DFT results

Task: estimate the HSE06 result for the (001) face of orthorhombic Fe5Co6Si (No. 71) (5.9 Å thick film).
Answer: vacuum work function 4.81 eV

Q: What does vdW-DF3-opt1 give for tetragonal ScHf2Zn3 (No. 123)?
A: The computed band gap is 0.00 eV.

Task: estimate the HSE06 result for the (11-20) face of rhombohedral UPt (No. 166) (4.3 Å thick film).
Answer: computed band gap 0.00 eV
Measurements on bulk UPt (phase not stated) find a band gap of 0 eV (a metal, no gap).

Task: estimate the GGA-PBEsol result for NdBi2O4I (P4/mmm).
Answer: a-axis length 3.944 Å and lattice constant c 9.518 Å
Experiment gives it a = 3.96, c = 9.611 Å (diffraction).

Q: What does GGA-PBEsol give for the Pb_{Sn} defect in tetragonal Pd9NiSn2 (No. 123) (substituted fraction x = 1/4) (remark: doubtful: the cells may be in different spin or electronic states, so their differences needn't come from the stated change)?
A: The total spin magnetic moment of the cell is 2.165 μ_B.

Q: What does GGA-PBEsol give for Au8AgZn6 (R-3)?
A: The single-crystal elastic constant C33 is 199.5 GPa, the single-crystal elastic constant C44 is 25.18 GPa, the νH is 0.388, the vL (polycrystal) is 3.305 km/s, the polycrystalline transverse sound velocity is 1.416 km/s and the Debye characteristic temperature from elastic data is 186.0 K.

Q: What does vdW-DF-cx give for the (11-20) face of rhombohedral ordered Mg0.25Hg0.5Zn0.25Te (No. 160) (4.5 Å thick film)?
A: The E_vac − E_VBM is 5.38 eV.

Task: estimate the HSE06 result for Bi substituting for Sn in Pd2Sn (Pnma) (1 in 8).
Answer: substitutional energy 1.12 eV